FeCoP (P-62m, no. 189)
functional: DFT (PBEsol)
formation energy: -0.64 eV per atom

HfZr2CN2 (P-3m1), Si substituting for C, 1 in 4
functional: r2SCAN meta-GGA
lattice constant a: 3.305 Å
lattice constant c: 8.094 Å
mean distance from the doped site to its 6 nearest neighbours: 2.455 Å
change in volume per atom: 4.159 %

hcp silver (P6_3/mmc, no. 194), (11-20) surface, 8.6 Å thick
functional: DFT (PBEsol)
work function: 4.30 eV
observed: Ag (phase not stated): work function 4.26 eV (relatively uncertain value, photoemission)

Cr3Si-type Mo3Pt
functional: SCAN
density of states within about 0.4 eV of the Fermi level: 0.945 states/eV per atom

Ru3Rh4 (C2/m, no. 12), (100) surface, 4.5 Å thick
functional: DFT (PBE)
density of states within about 0.2 eV of the Fermi level: 1.598 states/eV per atom

Ti2MoWS8 (Pm)
functional: optB88-vdW
remark: doubtful: it includes the strain energy of another functional's geometry
energy of mixing from TiMoS4 and TiWS4 in the R3m structure: -1.890 meV/atom

chalcopyrite zinc germanium arsenide
functional: r2SCAN meta-GGA
calculated widest gap near the Fermi level: 0.601 eV
calculated gap between filled and empty levels: 0.601 eV
observed: band gap 1.15 eV

AlIn3Se4 (P1, no. 1), freestanding sheet, 2-layer slab
functional: rVV10
cleavage energy: 0.45 J/m²

β-tin nitride (P6_3/m, no. 176), (0001) surface, 6.9 Å thick
functional: DFT (PBE)
surface energy: 1.48 J/m²

Cd2ZnSTe2 (P3m1, no. 156), neutral Te on the Cd site (Te_Cd) (next to 3 S and 1 Te), 24-atom cell, chemical potentials of the pure elements
functional: PET-OMat-S+D3(BJ) (machine-learned potential)
formation energy: 2.53 eV

Pb2Sn2Se5S, freestanding sheet
functional: SCAN
remark: doubtful
work function: 6.21 eV

CaFe2PAs (I4mm, no. 107), (100) surface, 7.7 Å thick
functional: DFT (PBEsol)
surface energy: 1.85 J/m²

AuAgAl (R3m, no. 160), (11-20) surface, 5.9 Å thick
functional: DFT (PBEsol)
mean distance to the nearest neighbour: 2.561 Å
distance between the film's outermost nuclei: 4.247 Å
shortest distance between two atoms: 2.534 Å

FeCl2 (R-3m), sheet, 2 layers
functional: DFT (PBE)
work function: 5.38 eV

TiRhCoAl (P4mm, no. 99), (110) surface, 8.5 Å thick
functional: r2SCAN meta-GGA
remark: doubtful
density of states within about 0.2 eV of the Fermi level: 0.308 states/eV per atom

Cd2HgSSe2 (Imm2, no. 44)
functional: PET-OMAD-S (machine-learned potential)
formation energy: -0.45 eV per atom

Sc4Co7Ge6 (Im-3m, no. 229), Si substitutional on Ge (Si_Ge), 8.33% Si doping
functional: r2SCAN meta-GGA
density of states within about 0.4 eV of the Fermi level: 0.545 states/eV per atom

AgI (Fm-3m), (110) surface, 12.7 Å film
functional: DFT (PBEsol)
mean distance to the nearest neighbour: 2.877 Å
distance between the film's outermost nuclei: 10.78 Å
shortest distance between two atoms: 2.815 Å

Cd3SnS4 (Cmmm, no. 65), As substitutional on S (As_S) (next to 4 Cd and 2 Sn), 12.5% As doping
functional: DFT (PBEsol)
lattice constant a: 7.744 Å
lattice constant b: 10.91 Å
lattice constant c: 3.884 Å
mean distance from the doped site to its 6 nearest neighbours: 2.727 Å
change in volume per atom: 0.050 %

tungsten disulfide (WS2) (P6_3/mmc, no. 194), Bi substitutional on S (Bi_S), 1 of 16 replaced
functional: DFT (PBEsol)
remark: doubtful: the moment doesn't fit the electron count, so bands are partly filled on this k-mesh
net spin moment of the cell: 0.813 μB
largest spin moment on one atom: 0.230 μB

4H-SiC (P63mc)
functional: DFT (PBE)
calculated smallest direct gap: 3.340 eV
observed: SiC (3C, F-43m): smallest direct gap 5.8 eV (X5v-X1c critical point transition, assigned with band calculation, reflectivity)

MgIn6HfO12 (C2, no. 5)
functional: DFT (PBE)
density: 5.847 g/cm³
mean distance to the nearest neighbour: 2.063 Å
lattice constant a: 11.62 Å
lattice constant b: 9.409 Å
lattice constant c: 6.016 Å
β of the conventional cell: 110.7 °

TiNbO4 (Cm, no. 8)
functional: r2SCAN+rVV10
remark: doubtful
density of states within about 0.4 eV of the Fermi level: 0.374 states/eV per atom

chromium nitride (CrN) (I4/mmm, no. 139), C substitutional on N (C_N), 1 of 16 replaced
functional: DFT (PBEsol)
remark: doubtful
density of states within about 0.4 eV of the Fermi level: 0.653 states/eV per atom
spin polarisation near the Fermi level: -1.45 %

Hf2Pd, (100) film, about 8 Å thick, with Ag for the outermost Pd
functional: DFT (PBEsol)
work function: 3.57 eV

Ti5Al (P-62m, no. 189)
functional: DFT (PBE)
density of states within about 0.4 eV of the Fermi level: 1.081 states/eV per atom
Drude plasma energy (mean over directions): 2.620 eV
Drude plasma energy (in the basal plane): 2.495 eV
Drude plasma energy (along c): 2.855 eV
resistivity times mean free path, ρλ (mean over directions): 17.39 10⁻¹⁶ Ω m²
resistivity times mean free path, ρλ (in the basal plane): 18.68 10⁻¹⁶ Ω m²

tetragonal zirconia, (100) surface, 7.2 Å thick
functional: vdW-DF-cx
remark: doubtful: it includes the strain energy of another functional's geometry
surface energy: 1.34 J/m²
observed: ZrO2 (tetragonal, P42/nmc): mean surface energy 0.9 J/m² (nanostructure, surface enthalpy, nanocrystalline samples, area from XRD crystallite size, oxide melt solution calorimetry)

Ga5PAs4 (R3m), Bi substituting for As (site 1 of 4), 25% Bi
functional: DFT (PBEsol)
lattice constant a: 4.056 Å
lattice constant c: 50.13 Å
mean distance from the doped site to its 4 nearest neighbours: 2.654 Å
change in volume per atom: 7.524 %

Cu (Fm-3m), (001) surface, 7.2 Å film
functional: DFT (PBEsol)
density of states within about 0.2 eV of the Fermi level: 0.360 states/eV per atom

NaLiBi2O6 (R32, no. 155)
functional: DFT (PBEsol)
electron effective mass: 0.58 electron masses

GaAl2N3 (Cm)
functional: DFT-LDA
calculated widest gap near the Fermi level: 3.461 eV
calculated gap between filled and empty levels: 3.461 eV
observed: GaAl2N3 (alloy, P63mc): band gap 4.87 eV (film, optical transmittance and reflectance)

Mo2SSe3 (Cm, no. 8), freestanding sheet, 3-layer slab
functional: PBE+D3(BJ)
cleavage energy: 0.57 J/m²